rMS-RPBEl gives SnGe$_5$P$_6$ (space group #8) a calculated bandgap energy of 0.00 eV.
HSE06 predicts that Pt$_4$AlGa$_3$ (space group #229) has an atomic volume of 14.7 Å^3/atom.
BEEF-vdW predicts that ScGa3 (space group Fm-3m) has a density of electronic states g(E) within roughly 0.2 eV on either side of the Fermi level of 0.716 states/eV per atom and a ⟨v$_F$⟩ of 6.413 10⁵ m/s.
HSE06 gives AlHI (space group Immm) (on the lattice of InHI) a calculated bandgap energy of 1.90 eV.
r2SCAN predicts that HfPdNiAl (space group F-43m) has a calculated bandgap energy of 0.00 eV.
PBEsol+SOC gives Pt$_4$Au (space group #87) a density of electronic states g(E) within roughly 0.4 eV on either side of the Fermi level of 1.186 states/eV per atom.
EV93 gives SrCa2Bi2 (space group P-3m1) a mean electronic dielectric constant ε$_∞$ of 9.115 and a polarization-averaged long-wavelength refractive index of 3.019.
PBEsol predicts that AgCuZnSiSe$_4$ (space group #82) has a bulk elastic modulus of 68 GPa.
PBEsol gives moganite (SiO2) (space group C2/c) (remark: without LO-TO splitting) an ω$_{max}$(Γ) of 1170 1/cm. As measured, SiO2 (rutile (stishovite), P42/mnm) has a highest zone-centre phonon of 967 cm⁻¹ (Raman scattering).
MS-PBEl predicts that Zr2VFe3 (space group R-3m) (remark: doubtful) has an atomic volume of 14.8 Å^3/atom.
r2SCAN predicts that LiO (space group P42/mmc) (on the lattice of AgO) has an in-plane ρλ product of 13.13 10⁻¹⁶ Ω m² and a c-axis resistivity scaling figure of merit (ρ$_{0λ}$) of 5.689 10⁻¹⁶ Ω m².
r²SCAN+rVV10 predicts that CoRh3O8 (space group R-3m) has a ΔH$_f$ of -0.82 eV/atom.
HSE06 gives CsRbNa2S2 (space group P4mm) a ΔH$_f$ of -1.16 eV/atom.
r²SCAN+SOC predicts that MoNi$_2$Ga (space group #123) has an atomic volume of 12.4 Å^3/atom.
HSE03 predicts that HfV$_3$S$_6$ (space group #148) has a θ$_D$^el of 317.0 K.
HSE06+D3 predicts that CH2ClF (space group P21) (at 2 GPa) has a lattice parameter along the a axis of 4.877 Å, a lattice parameter b of 3.943 Å, a lattice parameter c of 6.411 Å, a mass density of 1.944 g/cm3, a mean nearest-neighbour distance of 1.276 Å and a shortest C nearest-neighbour distance of 1.083 Å. Experiment gives CH2ClF (P21) a = 6.768, b = 4.148, c = 5.021 Å (30 K, neutron powder diffraction, on the paper's own axes).
r2SCAN gives Li$_2$TaNbO$_6$ (space group #38) (biaxial ε$_∥$ = +0.5%, (001) plane) a lowest q = 0 optical phonon frequency ν$_{opt}$ (minus sign if imaginary) of 64.75 1/cm, a κ$_l$,avg (300 K) of 4.710 W m⁻¹ K⁻¹ and an average κ$_L$ at room temperature (isotopically pure) of 4.754 W m⁻¹ K⁻¹.
PET-MAD-S 1.6+D3(BJ) (machine-learned potential) predicts that HfTiGe2C4 (space group P3m1) has a C$_{44}$ of 28.77 GPa and a Poisson's ratio (Hill) of 0.318.
vdW-DF-C09 gives Ba$_3$Mg$_3$AsP$_2$H$_3$ (space group #146) an atomic volume of 21.0 Å^3/atom.
PBEsol predicts that Nb$_2$PtAl$_3$ (space group #194) has a room-temperature resistivity of 17.1 μΩ-cm.
PBEsol gives PbCdSn2Te4 (space group P2/m) (-2.4% uniaxial strain along [001], other dimensions held) (remark: without LO-TO splitting) an ω$_{max}$(Γ) of 123 1/cm.
PBEsol gives YSc$_2$InN$_4$ (space group #123) (biaxial ε$_∥$ = +1%, (001) plane) a lowest q = 0 optical phonon frequency ν$_{opt}$ (minus sign if imaginary) of -80.07 1/cm.
PET-OMat-S (machine-learned potential) gives LiScNiSi (space group #216) (biaxial ε$_∥$ = +1.2%, (001) plane) (remark: without LO-TO splitting) an ω$_{max}$(Γ) of 444 1/cm.
PBEsol gives CoNi$_2$CuAl$_4$ (space group #47) a density of electronic states g(E) within roughly 0.2 eV on either side of the Fermi level of 0.475 states/eV per atom, a Voigt–Reuss–Hill shear modulus of 74.57 GPa, an E$_{VRH}$ of 194.7 GPa, a Poisson's ratio (Hill) of 0.305, a v$_L$ (polycrystal) of 6.617 km s⁻¹ and a v$_t$ (polycrystal) of 3.502 km s⁻¹.
B3PW91 gives Li$_2$SrO$_2$ (space group #164) a calculated bandgap energy of 6.13 eV.
PET-OMat-S (machine-learned potential) predicts that Ni$_2$CuAl (space group #139) has a Voigt–Reuss–Hill shear modulus of 75.37 GPa, an E$_{VRH}$ of 196.6 GPa, a C$_{11}$ of 247.5 GPa, a C$_{12}$ of 107.7 GPa, a C$_{13}$ of 147.3 GPa and a C$_{33}$ of 206.0 GPa.
HSE06 gives Ge$_3$Sn$_6$C (space group #160) (at 3 GPa) a calculated bandgap energy of 0.00 eV.
WC predicts that MgNiCuZn (space group #216) (at 10 GPa) has a density of electronic states g(E) within roughly 0.2 eV on either side of the Fermi level of 0.388 states/eV per atom and a ⟨v$_F$⟩ of 8.219 10⁵ m/s.
TASK predicts that SrMnGe (space group P4/nmm) has a density of electronic states g(E) within roughly 0.4 eV on either side of the Fermi level of 0.472 states/eV per atom, a degree of spin polarisation around E$_F$ of -17.42 % and a largest on-site spin moment of 3.875 Bohr magnetons. Experimentally, it has an ordered moment of 3.29 μB (powder, for Mn, neutron diffraction).
WC gives Ga$_2$S$_2$Te (space group #109) (+1.5% [100] uniaxial strain) an atomic volume of 25.6 Å^3/atom.
PBEsol gives ScInN$_2$ (space group #166) (at 10 GPa) a lowest q = 0 optical phonon frequency ν$_{opt}$ (minus sign if imaginary) of 153.7 1/cm, a κ$_l$,avg (300 K) of 19.39 W m⁻¹ K⁻¹, a κ$_L$ perpendicular to c at room temperature of 20.27 W m⁻¹ K⁻¹, a c-axis κ$_{lat}$ at room temperature of 17.63 W m⁻¹ K⁻¹ and an average κ$_L$ at room temperature (isotopically pure) of 19.42 W m⁻¹ K⁻¹.
r2SCAN predicts that Ta$_2$Ti$_4$CN$_2$ (space group #5) has an atomic volume of 12.8 Å^3/atom.